Simulation summary

According to anisotropic Eliashberg theory in PBEsol, Li2Cu3Be in P4/mmm has a Tc (aniso. Eliashberg) of 0.0 K.
According to r2SCAN, averaged at 300 K, WMoSe4 in Pmma, #51 has an average hole effective mass of 1.02 m_e.
At the r2SCAN with spin-orbit coupling level, Li2GeTe3 in Imm2 shows a valence-band-edge valley splitting calculated with r²SCAN of 0.000 meV.
In experiments on YRh2 (Fd-3m), the formation enthalpy is -196 kJ/mol (by direct-synthesis calorimetry). At the DFT-r2SCAN level, YRh2 in Fd-3m, #227 shows a formation energy per atom of -0.77 eV atom⁻¹.
According to r2SCAN+rVV10, Li2IrPt in P-6m2, #187 has a maximum directional plasma frequency ωp,max of 8.49 eV and a plasma frequency anisotropy (ωp,max − ωp,min) of 7.62 eV.
At the DD-r2SCANH with spin-orbit coupling level, NaIrS2 in P63/mmc shows a computed bandgap of 2.07 eV.
According to r2SCAN, of the electrons alone, Li2Zr(CN2)3 in R-3c, #167 has an optical anisotropy Δn of 0.787 and a RI of 2.119.
According to DFT-r2SCAN, MgBe4S5 in Cmc21, #36 has a formation energy per atom of -1.27 eV atom⁻¹.